Calculated properties

| crystal | symmetry | case | functional | result | experiment |
|---|---|---|---|---|---|
| MgGeAs2 | I-42d | - | GW (G0W0@HSE06) | calculated minimum direct band gap 1.876 eV | - |
| GaBr2I | C2/m, monoclinic | at 2 GPa | HSE06+D3(BJ) | calculated minimum direct band gap 3.795 eV | - |
| BaSrHf2O6 | P4/mmm, tetragonal | - | MS2 | calculated minimum direct band gap 4.185 eV | - |
| aluminum tetraoxycarbide (Al4CO4) | Cmc21, orthorhombic | +2.25% shear strain between [010] and [100] | DD-RSH-CAM | calculated minimum direct band gap 6.649 eV; optical transition energy (median) 12.21 eV | - |
| double perovskite MgLa2GeO6 | - | -3% biaxial strain in the (0001) plane | r2SCAN meta-GGA | calculated minimum direct band gap 4.899 eV | - |
| IrAuS4 | P2/m, monoclinic | - | HSE06 hybrid DFT | calculated minimum direct band gap 1.594 eV; hole eff. mass (directional harmonic avg.) 0.590 m_0 | - |
| Be2Ge2P3Sb | C2, monoclinic | - | HSE12s | calculated minimum direct band gap 1.375 eV | - |
| BaLi4Se3 | Cmcm, orthorhombic | - | HSE06 hybrid DFT | calculated minimum direct band gap 3.460 eV | - |
| SiGe4 | R-3m, rhombohedral | at 3 GPa | GW (G0W0@HSE06) | calculated minimum direct band gap 1.346 eV | Si0.2Ge0.8 (hexagonal (lonsdaleite, 2H) random alloy, P63/mmc): band gap = 0.57 eV (nanostructure, 4 K, photoluminescence) |
| HgGa4As4S | R3m, rhombohedral | +1.2% biaxial strain in the (10-10) plane | HSE06 hybrid DFT | calculated minimum direct band gap 0.935 eV; strain-induced change in total energy 2.948 meV atom⁻¹; mean in-plane stress (negative in compression) 1.736 GPa | - |
| rhombohedral aluminum carbide | - | - | LC-ωPBE | calculated minimum direct band gap 8.059 eV | - |
| MgCu2SnS4 | P-42m | - | DFT-LDA | calculated minimum direct band gap 0.345 eV | MgCu2SnS4 (I-42m): band gap = 1.6 eV |